At the PW91 level, ordered Hf$_{0.25}$Zr$_{0.5}$Ti$_{0.25}$N (Pmm2, No. 25) shows a density of states within about 0.2 eV of the Fermi level of 0.375 states/eV per atom.
According to r2SCAN0, AlN$_{4}$Sc$_{2}$Y (Cccm, No. 66) (remark: doubtful: it includes the strain energy of another functional's geometry) has an energy relative to the I4/mmm order of 31.18 meV/atom.
According to DFT-PBEsol, Co$_{2}$Cu$_{7}$Fe$_{3}$ (P-4m2, No. 115) (fixed Fe$_{3}$Co$_{2}$Ni$_{7}$ cell) has a mean distance to the nearest neighbour of 2.432 Å and a mean distance from the Cu site to its 12 nearest neighbours of 2.468 Å.
At the DFT-PBEsol level, NbVSiGe (Pmmm) shows a calculated band gap of 0.0 eV.
At the r2SCAN+rVV10 level, a sheet of SnSSe shows an electron affinity of 5.2 eV.
At the DFT-PBEsol level, Al$_{2}$CoPt (P4/mmm, No. 123) shows a volume of 13 Å³ per atom.
According to DFT (r2SCAN), 4H-SZn (P63mc starting geometry (form 2)) has a volume of 20 Å³ per atom. Experimentally, SZn (P63mc) has a volume of 19.81 Å³/atom (4-layer polytype, diffraction).
According to HSE06@PBE, α-CsI$_{3}$Pb (at 2 GPa) has a calculated band gap of 1.4 eV.
According to DFT (LDA), hexagonal BN has a bulk modulus of 138 GPa. In experiments on BN (P63/mmc), the bulk modulus is 25.6 GPa (hexagonal layered, AA' stacking).
At the PET-OMat-S (machine-learned potential) level, CoTe$_{2}$Zn (P-3m1, No. 164) (-1.5% [11-20] uniaxial strain) shows a volume of 21 Å³ per atom.
According to DFT-PBE, RbLaS2 (R-3m) (-2% biaxial strain in the (0001) plane) has a lattice constant a of 4.238 Å, a lattice constant c of 23.38 Å, a density of 3.952 g/cm³, a mean distance to the nearest neighbour of 3.022 Å, a shortest distance from La to its first shell of neighbours of 2.901 Å and a longest distance from La to its first shell of neighbours of 2.901 Å. Experiment gives unstrained RbLaS2 (R-3m) a = 4.296 Å (X-ray diffraction).
At the DFT-PBEsol level, Ag$_{2}$AuSn (Ama2, No. 40) shows a density of 12.08 g/cm³, a mean distance to the nearest neighbour of 2.897 Å, a lattice constant a of 4.738 Å, a lattice constant b of 10.34 Å, a lattice constant c of 5.962 Å and a mean distance from the Ag site to its 12 nearest neighbours of 2.952 Å.
At the DFT-PBE level, ordered Sn$_{0.5}$Si$_{0.5}$O$_{2}$ (P2$_{1}$, No. 4) shows a lattice constant a of 5.290 Å, a lattice constant b of 4.913 Å, a lattice constant c of 7.734 Å, a density of 3.483 g/cm³, a mean distance to the nearest neighbour of 1.745 Å and a β of the conventional cell of 90.05 °.
According to HSE06@PBE, ordered In$_{0.5}$Al$_{0.5}$P$_{0.5}$As$_{0.5}$ (Pmm2, No. 25) (at 0.5 GPa) has a calculated band gap of 1.6 eV.
According to DFT-PBEsol, InNb$_{2}$O$_{8}$Sc (P2, No. 3) (+3% shear, axes [001] and [010]) has an electron effective mass of 1.83 electron masses.
According to PET-OMat-S (machine-learned potential), HfTi4C2N3 (Imm2) (-1% biaxial strain in the (001) plane) has an energy relative to the unstrained cell of 3.632 meV/atom and a mean in-plane stress, positive in tension of -5.713 GPa.
According to DFT-PBEsol, B$_{2}$BaO$_{6}$Zr (R-3, No. 148) ((0001) plane strained biaxially by -2%) has a lattice constant a of 5.066 Å, a lattice constant c of 17.42 Å, a density of 4.454 g/cm³, a mean distance to the nearest neighbour of 1.578 Å, a shortest distance from O to its first shell of neighbours of 1.373 Å and a longest distance from O to its first shell of neighbours of 1.373 Å.
According to PW91, Ba$_{2}$O$_{6}$PbTi (P4/mmm, No. 123) (at 7.5 GPa) has a calculated smallest direct gap of 0.433 eV.
According to DFT (r2SCAN), Sn6PbSi3 (Cm) (-4.5% uniaxial strain along [100]) has a lattice constant a of 21.83 Å, a lattice constant b of 4.445 Å, a lattice constant c of 6.372 Å, a density of 5.577 g/cm³, a mean distance to the nearest neighbour of 2.569 Å and a shortest distance from Pb to its first shell of neighbours of 2.692 Å.
According to DFT (LDA), ordered Ga$_{0.5}$Al$_{0.5}$Bi (P3m1, No. 156) has a lowest optical phonon at the zone centre (negative if imaginary) of 27.63 cm⁻¹.
At the DFT-PBEsol level, AlFeLa$_{2}$O$_{6}$ (P4/mmm, No. 123) shows a density of states within about 0.2 eV of the Fermi level of 0.257 states/eV per atom, a spin polarisation near the Fermi level of -57.51 % and a largest spin moment on one atom of 2.069 μB.
According to DFT (r2SCAN), Co$_{4}$MnO$_{8}$Zn (F-43m, No. 216) has a magnetic moment of 0.4 μB per atom.
According to PBE+U, Na$_{3}$NiO$_{4}$Pd (Cmcm, No. 63) has a formation energy of -1.3 eV per atom.
According to DFT-PBEsol, L12 Ni3Fe (Pm-3m) has a density of states within about 0.2 eV of the Fermi level of 0.745 states/eV per atom, a mean Fermi velocity of 3.262 10⁵ m/s, a spin polarisation near the Fermi level of -59.06 % and a largest spin moment on one atom of 2.914 μB. In experiments on it, the ordered moment is 2.99 μB (Cu3Au type, for Fe, ordered state).
According to DFT-PBEsol, F$_{4}$KMnNa (Amm2, No. 38) has a largest spin moment on one atom of 4.370 μB.
At the PBE0@PBE level, GeMgNa$_{2}$O$_{4}$ (C2/m, No. 12) ((001) plane strained biaxially by +3%) shows a calculated band gap of 5.0 eV.
At the DFT-PBEsol level, Ge$_{6}$Si$_{5}$Sn (P3m1, No. 156) ((0001) plane strained biaxially by -1.5%) shows a strain normal to the (0001) plane of 0.669 %.
According to PBE+U, Ba$_{3}$HfO$_{9}$Ti$_{2}$ (P4/mmm, No. 123) (+4.5% shear, axes [100] and [001]) has an energy relative to the unstrained cell of 9.595 meV/atom and a shear stress of 4.969 GPa.
According to DFT-PBE, ordered Ge$_{0.25}$Si$_{0.75}$O$_{2}$ (Immm, No. 71) ((001) plane strained biaxially by -0.75%) has an energy relative to the unstrained cell of 2.281 meV/atom and a mean in-plane stress, positive in tension of -5.774 GPa.
At the SCAN level, TaTi (Cmmm, No. 65) (remark: doubtful: it includes the strain energy of another functional's geometry) shows a formation energy of 0.1 eV per atom.
According to PET-OMAD-S+D3(BJ) (machine-learned potential), SnGeSb4Te8 (Cm) (-1% biaxial strain in the (100) plane) has an energy relative to the unstrained cell of 0.844 meV/atom and a mean in-plane stress, positive in tension of -0.475 GPa.
At the DFT (r2SCAN) level, 51R-CSi (+0.75% [0001] uniaxial strain) shows an electron effective mass of 0.47 electron masses. Experimentally, unstrained CSi (alpha, wurtzite, P63mc) has an electron mass of 0.6 m_e (300 K).